Simulation summary

PBEsol run on SnTeSe (space group Pmn2_1) finished: volume per atom = 30.0 Å³/atom
Tersoff (force field) run on β-cristobalite silicon dioxide (space group I-42d), +1.5% (100) biaxial strain finished: volume per atom = 16.2 Å³/atom; vs experimental value: unstrained SiO2 (P3121): volume = 12.58 Å³/atom (diffraction)